Simulation summary

Crystal, Space group, Case, Method, Remark, Result, experiment
Sn3SeS5, No. 156, -, rVV10, -, directionally averaged hole effective mass (harmonic mean) 0.593 m_0; isotropic shear modulus μ (Hill approximation) 20.04 GPa; VRH-averaged elastic modulus E 50.74 GPa; C11 110.7 GPa; C12 32.41 GPa, -
GaZn2, No. 164, -, LDA, "doubtful: the k-mesh, or the interpolation on it, may be too coarse", density of states within about 0.2 eV of the Fermi energy 0.250 states/eV per atom, -
Sc6SiGeC2, Fm-3m, -, HSE06, -, frequency of the lowest Γ-point optical mode (negative values denote imaginary frequencies) 87.99 1/cm, -
Pd2NiIr3Sc6, No. 65, -, HSE06, -, formation energy per atom -1.0 eV atom⁻¹, -
beta-HgS, F-43m, -, r2SCAN, -, atomic volume 26 A^3/atom, volume 25.05 Å³/atom (diffraction)
K3Ag3Sb2, R-3m, -, r2SCAN, -, cell length a 6.148 Å; unit-cell edge length c 22.79 Å; crystal density 4.570 g/cm³; mean NN distance 3.081 Å; avg. distance from K to its 14 NNs 3.814 Å, -
1T-zirconium disulfide, -, -, LC-ωPBE, -, computed Eg 6.3 eV, band gap 1.7 eV (1T)
Hg2Cd2STe3, No. 156, -, LDA, -, incompressibility 48 GPa, -
Ti2SrC2, No. 139, with the lattice vectors of SrMn2C2, PBEsol, doubtful: it relaxed to a cell whose proportions differ from the given one's by over 8%, frequency of the lowest Γ-point optical mode (negative values denote imaginary frequencies) 118.2 1/cm, -
CuPtScMg, No. 216, -, HISS, -, atomic volume 17 A^3/atom, -
Ca2SiSe5, No. 8, -, r2SCAN, -, formation energy per atom -1.2 eV atom⁻¹, -
zincblende indium bismuthide, -, -, PBEsol, -, incompressibility 36 GPa, -
MoSiN2, No. 156, -, r2SCAN, -, density of states within about 0.2 eV of the Fermi energy 0.143 states/eV per atom, -
stannite CuZn2GaSe4, I-42m, -, r2SCAN, -, atomic volume 22 A^3/atom, -
RhSrGeSi2, No. 107, -, AM05, -, formation energy per atom -0.7 eV atom⁻¹, -
Cd2PbS3, No. 44, "uniaxial [001] strain of +4.5%, laterally clamped", LDA, -, "computed direct gap Eg,dir 1.841 eV", -
Zn4S3Te, R3m, -3% uniaxial strain along [0001], HSE06, without LO-TO splitting, ω_max(Γ) 345 1/cm, -
full-Heusler SnPd2Sc, -, +3% uniaxial strain parallel to [001], CHGNet 0.3.0 (machine-learned potential), -, strain energy per atom -0.302 meV/atom; σ_uniaxial (tensile > 0) -0.136 GPa, -
FeRbSe2, No. 15, "biaxial ε∥ = -0.8%, (010) plane", LDA, -, maximum local spin moment 2.862 Bohr magnetons, "unstrained FeRbSe2 (C2/c): ordered moment 2.66 μB (powder, for Fe, neutron diffraction)"
ScInTe2, R-3m, -, SCAN, -, density of states within about 0.2 eV of the Fermi energy 0.209 states/eV per atom; mean Fermi velocity ⟨vF⟩ 2.413 10⁵ m/s, -
Rb2K2SeSO6, No. 156, -, SevenNet-0 (machine-learned potential), doubtful: the cell and its end members may not have kept one structure, alloy formation enthalpy from the P3m1 parent compounds K4SeSO6 and Rb4SeSO6 -6.023 meV/atom, -
Ca2MnO3, P-3m1, -, PBEsol, -, "C44 55.00 GPa; maximum local spin moment 4.323 Bohr magnetons; ν_VRH 0.313; polycrystalline longitudinal sound velocity 7.079 km/s; speed of sound (shear waves, polycrystal) 3.691 km/s; Debye temperature (elastic) 530.2 K", -
MoTiSi3C5, No. 156, "biaxial ε∥ = +2%, (0001) plane", PBEsol+DMFT, -, highest long-lived on-site d-electron moment in the paramagnetic (PM) phase 0.269 Bohr magnetons; maximum equal-time d-shell moment 1.773 Bohr magnetons; quasiparticle mass renormalization 1.144, -
copper selenite, No. 2, 2 GPa, rVV10, not the ground state, atomic volume 13 A^3/atom, CuSeO3 (P21/c) at ambient pressure: volume 13.36 Å³/atom (diffraction)